Simulation summary

## zinc-blende SiGe (space group F-43m), +2% uniaxial strain along [111]
Tersoff (force field) results
E_strained − E_unstrained: 4.280 meV atom⁻¹
σ_uniaxial (tensile > 0): 3.208 GPa

## rock-salt PbTe (space group Fm-3m, no. 225), under an applied pressure of 1.5 GPa
r2SCAN results
calculated minimum vertical band gap: 0.964 eV
measured: PbTe (rocksalt, Fm-3m) at ambient pressure: smallest direct gap 0.32 eV (300 K)

## vanadium tungsten nitride VWN2 (space group Pmn2_1, no. 31)
r2SCAN results
length of lattice vector a: 3.065 angstrom
lattice constant b: 5.332 angstrom
unit-cell edge length c: 5.549 angstrom
volumetric mass density: 9.623 g/cm3
average nearest-neighbour interatomic distance: 1.930 angstrom
minimum first-shell coordination distance d_min of V: 1.906 angstrom

## barium lanthanum copper oxide Ba2LaCu3O7 (space group Pmmm, no. 47), +1.5% equibiaxial strain in (001)
PET-OMat-S (machine-learned potential) results
E_strained − E_unstrained: 4.496 meV atom⁻¹
average in-plane normal stress (+ tensile, − compressive): 3.296 GPa

## ordered AlP0.5As0.5 (space group R3m, no. 160), +1% equibiaxial strain in (0001)
HSE06@PBE results
calculated band-gap energy: 2.12 eV

## Li2BiNbO6 (space group Fm-3m)
LDA+U results
electron effective mass m*: 0.28 m_e

## lead zirconium tin oxide Pb3ZrSn2O9 (space group Amm2, no. 38)
PBE results
V/N: 14.9 Å³ per atom

## ZnGeO2 (space group Cmc2_1, no. 36)
mBJ results
calculated minimum vertical band gap: 3.231 eV

## strontium bismuth niobium oxide Sr2BiNbO6 (space group Pmm2, no. 25)
revTPSS results
remark: doubtful
hole conductivity effective mass (directional harmonic mean): 1.123 m_e

## BaTiO3 (space group Pm-3m), on the lattice of SrTiO3
HSE06 results
calculated minimum vertical band gap: 3.348 eV
measured: unstrained BaTiO3 (Pm-3m): band gap 3.41 eV (thermal gap from high-temperature equilibrium conductivity (above 600 C), conductivity minimum vs PO2)

## intermetallic In2CuSn3 (space group P6_3/mmc, no. 194), in the Au2CuSn3 lattice
PBEsol results
remark: doubtful
DOS near E_F (about ±0.4 eV): 0.420 states/eV per atom

## strontium gallium phosphide Sr6GaP5 (space group P6_3/mcm, no. 193)
PET-OMAD-S (machine-learned potential) results
remark: without LO-TO splitting
ω_max(Γ): 373 cm^-1

## nickel arsenide NiAs2 (space group Fm-3m, no. 225), under uniaxial strain of +1% in the [110] direction
MACE-MPA-0 (machine-learned potential) results
V/N: 17.1 Å³ per atom
measured: unstrained NiAs2 (Pnnm): volume 16.29 Å³/atom (diffraction)

## cubic BaZrO3, -1.2% equibiaxial strain in (110)
rigid-ion Morse (force field) results
remark: without LO-TO splitting
ω_max(Γ): 882 cm^-1
measured: unstrained BaZrO3 (cubic perovskite, Pm-3m): highest zone-centre phonon 516 cm⁻¹ (single crystal, infrared reflectivity with Kramers-Kronig analysis)

## L10 FePd
PBE results
minimum optical phonon frequency ω_min at the Γ point (imaginary modes negative): 173.4 cm^-1

## fluorite-type CoSi2
MACE-MPA-0 (machine-learned potential) results
Voigt–Reuss–Hill shear modulus: 72.91 GPa
VRH-averaged elastic modulus E: 194.3 GPa
c11: 240.9 GPa
c12: 170.0 GPa
c44: 117.6 GPa
measured: Young's modulus 160 GPa, C11 225 GPa (single crystal, 298 K, ultrasonic), C12 138 GPa (single crystal, 298 K, ultrasonic), C44 84 GPa (single crystal, 298 K, ultrasonic)